## tetragonal YScGa₆ (P4/mmm)
N12 results
density of states within about 0.2 eV of the Fermi level: 0.399 states/eV per atom

## CrRu2ZnHg (Pmmn)
PBEsol results
formation energy: 0.1 eV/atom

## cubic TlMnBr₃ (Pm3̄m), same cell size and shape as TlMnCl₃
LDA results
magnetic moment: 0.0 μB/atom

## monoclinic Ca₄Sn₂S₃O₅ (Pm), (001)-plane biaxial strain: +1%
r2SCAN results
energy relative to the unstrained cell: 1.461 meV/atom
mean in-plane stress, positive in tension: 1.504 GPa

## hexagonal HfTe (P6̄m2)
r2SCAN results
lattice constant a: 3.750 Å
lattice constant c: 3.850 Å
density: 10.84 g/cm³
mean distance to the nearest neighbour: 2.897 Å

## orthorhombic TaTi₃C₂Al₂ (Pmm2)
PET-OMat-S (machine-learned potential) results
volume: 15 Å³/atom

## trigonal Mo₂Se (P3̄m1)
OFR2 results
density of states within about 0.2 eV of the Fermi level: 0.824 states/eV per atom

## CoNi2 (Cmcm)
LDA results
magnetic moment: 0.9 μB/atom

## tetragonal Mg₂Co₂Sn (P4/mbm)
TASK results
density of states within about 0.2 eV of the Fermi level: 0.740 states/eV per atom
spin polarisation near the Fermi level: -57.43 %
largest spin moment on one atom: 1.396 μB

## monoclinic MnHgCl₂ (C2/m)
HLE17 results
largest spin moment on one atom: 4.595 μB

## monoclinic Cd₂Ge₃O₈ (C2/m)
PBEsol results
computed smallest direct gap: 1.735 eV

## pyrochlore-type In₂Si₂O₇
HSE06 results
lattice constant a: 9.417 Å
density: 6.329 g/cm³
mean distance to the nearest neighbour: 1.861 Å
shortest distance from Si to its first shell of neighbours: 1.795 Å
longest distance from Si to its first shell of neighbours: 1.795 Å
observed: a = 9.413 Å (powder, X-ray diffraction); In2Si2O7 (C2/m): density 5112 kg/m³

## hexagonal Hf₆MnAsP (P6̄), without spin polarization
PBEsol results
density of states within about 0.4 eV of the Fermi level: 0.826 states/eV per atom

## ilmenite-type LiNbO₃, +1.5% strain applied along the [11̄00] axis
r2SCAN results
computed band gap: 4.3 eV
observed: unstrained LiNbO3 (trigonal, R3c): band gap 4.0 eV

## Ti2WSi3C6 (P3m1)
PBEsol results
formation energy: 0.0 eV/atom

## Ba2CuP2 (Cmc21)
optPBE-vdW results
density of states within about 0.2 eV of the Fermi level: 0.621 states/eV per atom